{"formula": "rhombohedral CrBr₃", "xc": "MS2", "volume [Å³ per atom]": 29.0, "lab value": "volume 25.74 Å³/atom (diffraction)"}
{"formula": "Ag2Nb(S2)(P2S6)", "sg": "Pnma", "xc": "SCAN", "lattice constant a [Å]": 12.320, "lattice constant b [Å]": 26.600, "lattice constant c [Å]": 6.788, "lab value": "a = 12.219, b = 26.372, c = 6.752 Å (diffraction, on the paper's own axes)"}
{"formula": "NaCl-type SrSe", "xc": "PBE+D3", "remark": "of the electrons alone, at long wavelengths", "refractive index": 2.29, "birefringence": 0.000, "lab value": "refractive index 2.22 (at 589 nm)"}
{"formula": "olivine Tm₂ZnS₄", "xc": "revPBE+D3", "volume [Å³ per atom]": 22.5, "lab value": "volume 23.21 Å³/atom (diffraction)"}
{"formula": "1T-PtS₂", "sg": "P3̄m1", "xc": "r²SCAN+D3", "lattice constant a [Å]": 3.552, "lattice constant c [Å]": 5.088, "lab value": "a = 3.543, c = 5.039 Å (Cd(OH)2 type, 293 K, X-ray powder diffraction)"}
{"formula": "spinel CdCr₂S₄", "sg": "Fd3̄m", "case": "structure relaxed with r2SCAN+D4", "xc": "DFT-HSE06", "remark": "on the structure from r²SCAN+D4", "electronic permittivity": 7.32, "lab value": "electronic permittivity 7 (normal cubic spinel, single crystal, 300 K, far-infrared reflectivity fit)"}
{"formula": "rock-salt PbSe", "sg": "Fm-3m", "case": "on the r2SCAN+rVV10 structure", "xc": "DD-RSH-CAM", "calculated least direct gap [eV]": 0.53, "lab value": "smallest direct gap 0.29 eV (rocksalt, 300 K)"}
{"formula": "pyrochlore Y₂Ti₂O₇", "xc": "r²SCAN+rVV10", "elastic constant C33 [GPa]": 367, "elastic constant C44 [GPa]": 108, "elastic constant C66 [GPa]": 108, "lab value": "C44 97.2 GPa (at room temperature, by resonant ultrasound spectroscopy, on a single crystal)"}
{"formula": "CdI2-type PdTe₂", "xc": "DFT-r2SCAN", "energy of formation [eV per atom]": -0.33, "lab value": "formation enthalpy -75.75 kJ/mol (298.15 K, solution calorimetry)"}
{"formula": "ZnTe", "sg": "F-43m", "xc": "HSE06+D3", "remark": "without LO-TO splitting", "top optical phonon [cm⁻¹]": 190, "lab value": "highest zone-centre phonon 177 cm⁻¹ (zinc blende, single crystal, 300 K, off-resonance Raman)"}
{"formula": "phenacite (Be₂SiO₄)", "xc": "B3LYP", "isotropic shear modulus [GPa]": 106, "isotropic Young's modulus [GPa]": 267, "isotropic Poisson's ratio": 0.260, "elastic constant C11 [GPa]": 330, "elastic constant C12 [GPa]": 133, "elastic constant C13 [GPa]": 86.1, "lab value": "shear modulus 98.9 GPa (phenacite, single crystal, 298 K, isotropic average), C11 341.9 GPa (phenacite, single crystal, 298 K), C12 148 GPa, C13 136 GPa"}
{"formula": "KH", "sg": "Fm-3m", "xc": "RPBE", "lattice constant a [Å]": 5.849, "lab value": "a = 5.708 Å (fcc)"}